DFT results

Formula; Symmetry; Case; Functional; Volume [Å^3/atom]; observed
bct Sn; I4/mmm; -; r²SCAN; 27.3; volume = 29.51 Å³/atom (diffraction)
GeSi7; Pm; -1.2% uniaxial strain along [001]; GFN1-xTB (tight binding); 22.2; -
Fe3Co; Cmmm; +1.5% uniaxial strain along [001]; SevenNet-l3i5 (machine-learned potential); 11.2; -
27R-SiC; -; +3.6% uniaxial strain along [1-100]; Tersoff (force field); 10.4; unstrained SiC (27-layer polytype, R3m): volume = 10.34 Å³/atom (diffraction)
Sr2HfTiO6; Amm2; -; GGA-PBE; 13.4; -
tetragonal BaTiO3; P4mm; -1% biaxial strain in the (110) plane; MACE-MPA-0+D3(BJ) (machine-learned potential); 12.8; unstrained BaTiO3 (P4mm): volume = 12.86 Å³/atom (diffraction)
CdSnZnO3; P4mm; -; LDA; 14.6; -
Ti3VSi2Ge2; Pmmm; at 12 GPa; PET-OMAD-S (machine-learned potential); 13.4; -
HfNiGe; F-43m; -; r²SCAN; 16.4; -
RuCo3Si4; R3; -1.5% biaxial strain in the (0001) plane; GGA-PBE; 11.4; -
Hg2STe; P-4m2; -1% biaxial strain in the (001) plane; MACE-MPA-0 (machine-learned potential); 31.8; -
PtSi; P2_13; -; GGA-PBEsol; 14.7; PtSi (Pnma): volume = 14.95 Å³/atom (diffraction)
CsCu2Br3; Cmcm; at 2 GPa; vdW-DF2; 29.7; CsCu2Br3 (Cmcm) at ambient pressure: volume = 29.52 Å³/atom (diffraction)
Ga2TeSe; P-6m2; -2% uniaxial strain along [1-100]; PBE+D3(BJ); 26.9; -
Mg3ZnO4; Cmmm; -2.4% uniaxial strain along [010]; rigid-ion Morse (force field); 9.3; -
Pt3Au; Cmmm; -; PET-OMAD-S (machine-learned potential); 15.4; -
CSiO4; I-4; -; GGA-PBE; 10.8; -
GaAl4As5; Cm; -; GFN1-xTB (tight binding); 22.1; -
Ga5Al3N8; Cm; -; SevenNet-l3i5 (machine-learned potential); 11.3; -
BaSrNb2O6; P4/mmm; -; MACE-MPA-0 (machine-learned potential); 13.9; -
Pb2TiTaO6; P4/mmm; -; GGA-PBE; 13.2; -
Ba2Sn3; Immm; -; GGA-PBE; 37.5; -
Zn3InAlO6; R3m; -; SevenNet-0 (machine-learned potential); 12.0; -
Ti2V2Mn2FeCo; P4mm; -1% uniaxial strain along [001]; SevenNet-0 (machine-learned potential); 12.4; -